Computed values

With MS2, we obtain for Pb<sub>2</sub>RuTaO<sub>6</sub> (space group P4/mmm) a magnetic moment of 0.10 μB/atom. With TASK, we obtain for AgCd2GaS4 (space group Pmn21) (-4.5% biaxial strain in the (001) plane) an average electron effective mass of 0.21 m₀. Calculations on double perovskite Ba2CdWO6 (space group Fm-3m) (at p = 3 GPa) with SevenNet-l3i5 (machine-learned potential) yield a volume of 15.0 Å^3/atom. Calculations on Lu<sub>2</sub>SeO<sub>5</sub> (space group Aem2) with DFT-PBEsol (remark: doubtful: it includes the strain energy of another functional's geometry) yield a formation energy of -2.51 eV/atom. Calculations on NiAu2InBi (space group P3m1) with MACE-MPA-0 (machine-learned potential) yield a formation energy of 0.03 eV/atom. Calculations on monoclinic aluminum niobate (applied [100]–[010] shear of +3%) with DFT (r2SCAN) (remark: doubtful) yield a harmonic mean of the directional hole effective masses of 2.947 m₀. Measurements on Fe3Sn (P63/mmc) find a net moment of 1.7 μB/atom (at 2 K, by SQUID magnetometry, on a single crystal). With HISS, we obtain for Fe3Sn (space group P63/mmc) a magnetic moment of 2.11 μB/atom. Calculations on Cu<sub>2</sub>HgSnSTe<sub>3</sub> (space group Cm) (+1% uniaxial deformation along [010]) with hybrid DFT (HSE06) (remark: doubtful) yield a calculated min. direct gap of 0.404 eV. With PET-OMat-S (machine-learned potential), we obtain for Ta<sub>2</sub>Ru<sub>3</sub>CrN<sub>6</sub> (space group C2/m) a formation energy of -0.16 eV/atom. Calculations on ferruccite (sodium tetrafluoroborate) with HSE06@PBE yield a calculated E<sub>gap</sub> of 10.58 eV. Calculations on Ta2Co9Ni (space group P4/mmm) with DFT-PBEsol yield a lowest ω<sub>opt</sub>(Γ) (< 0 if imaginary) of 102.6 cm^-1. With B1WC, we obtain for PbSn<sub>2</sub>Se<sub>2</sub>Te (space group P3m1) (remark: doubtful: the cell may not be fully relaxed) a calculated min. direct gap of 0.387 eV. Calculations on In<sub>3</sub>Al<sub>2</sub>Sb<sub>3</sub>As<sub>2</sub> (space group Cm) ((001) in-plane biaxial strain of +2%, no out-of-plane cell relaxation) with hybrid DFT (HSE06) yield a calculated E<sub>gap</sub> of 0.60 eV. Calculations on CsRbHgTe (space group P4222) with PET-OMAD-S (machine-learned potential) yield a volume of 40.3 Å^3/atom. With DFT-PBEsol, we obtain for NaAlZr<sub>2</sub>O<sub>6</sub> (space group Pmm2) a volume of 13.3 Å^3/atom. Experimentally, unstrained Lu2S3 (corundum, R-3c) has a band gap of 3.18 eV. With HSEsol, we obtain for Lu<sub>2</sub>S<sub>3</sub> (lutetium sulfide) (space group Pnma) (+1% uniaxial deformation along [001]) a calculated E<sub>gap</sub> of 1.45 eV. Calculations on ZrPt<sub>4</sub>S<sub>7</sub>Se<sub>3</sub> (space group P3m1) (-0.8% (0001) biaxial strain) with r2SCAN+rVV10 yield an a-axis length of 3.591 Å, a length of lattice vector c of 26.92 Å, a calculated density of 7.363 g cm⁻³, an average distance from each atom to its closest neighbor of 2.449 Å, a d<sub>min</sub>(S–first shell) of 2.396 Å and a maximum first-shell bond length around sulfur of 2.542 Å. With DFT (r2SCAN), we obtain for Y4CoNi3Sn2 (space group Cm) (-0.5% biaxial strain in the (010) plane) a maximum first-shell bond length around tin of 2.762 Å and an out-of-plane strain normal to (010) of 0.580 %. Calculations on Pd<sub>3</sub>In<sub>2</sub> (space group P-3m1) with DFT (r2SCAN) yield a calculated density of 9.624 g cm⁻³, an average distance from each atom to its closest neighbor of 2.713 Å, an a-axis length of 4.468 Å, a length of lattice vector c of 5.479 Å and a mean first-shell distance at the Pd site of 2.739 Å. With hybrid DFT (HSE06), we obtain for Cs2CuTe2 (space group C2/m) (remark: doubtful: it includes the strain energy of another functional's geometry) a formation energy of -0.72 eV/atom. When C18H4F4N4S4 (P-1) is measured, the volume is 12.15 Å³/atom (93 K, diffraction). With HSE06+D3, we obtain for C18H4F4N4S4 (space group P-1) a volume of 12.6 Å^3/atom. Calculations on corundum-type V2O3 (space group R-3c) (+1% biaxial strain in the (11-20) plane, other dimensions held) with DFT (r2SCAN) yield an average distance from each atom to its closest neighbor of 1.982 Å, a d<sub>min</sub>(V–first shell) of 1.981 Å and a maximum first-shell bond length around vanadium of 2.084 Å. Calculations on Pd<sub>2</sub>Pt<sub>6</sub>In (space group Imm2) ((100) in-plane biaxial strain of +2.25%, no out-of-plane cell relaxation) with DFT-PBEsol yield a mean density of states in a window of roughly ±0.2 eV centred on E<sub>F</sub> of 1.093 states/eV per atom, a strain-induced change in total energy of 23.01 meV/atom and a mean in-plane stress σ<sub>∥</sub> (positive = tensile) of 9.974 GPa. With LAK, we obtain for HfTiSi (space group P4/nmm) (remark: doubtful: it includes the strain energy of another functional's geometry) a formation energy of -0.71 eV/atom. With DFT-PBEsol, we obtain for Mg2Pt2ZnIn (space group P-4m2) (at 2 GPa) a volume of 19.2 Å^3/atom. With rev-vdW-DF2, we obtain for GaAlS<sub>2</sub> (space group P-6m2) a volume of 21.7 Å^3/atom. With hybrid DFT (HSE06), we obtain for VPd6In (space group P4/mmm) (at 5 GPa) a volume of 14.8 Å^3/atom. Calculations on Bi<sub>8</sub>SeS<sub>5</sub> (space group C2/m) with vdW-DF-C09 yield a mean density of states in a window of roughly ±0.4 eV centred on E<sub>F</sub> of 0.201 states/eV per atom. With AM05, we obtain for NiFeCo6 (space group Cmmm) (remark: doubtful: it includes the strain energy of another functional's geometry) a formation energy of 0.02 eV/atom. Calculations on CdHfF<sub>6</sub> (space group R-3) with MACE-MPA-0 (machine-learned potential) yield a bulk elastic modulus of 14 GPa. Calculations on TaNiPt (space group C2/m) (pressurized to 6 GPa) with DFT-PBEsol yield a mean density of states in a window of roughly ±0.4 eV centred on E<sub>F</sub> of 0.518 states/eV per atom. With DFT-PBEsol, we obtain for Fe<sub>3</sub>C (iron carbide) (space group R-3c) (120° magnetic order) a maximum site-projected spin moment of 1.591 Bohr magnetons and a total energy with respect to the ferromagnetically initialised state of 96.25 meV per Fe atom.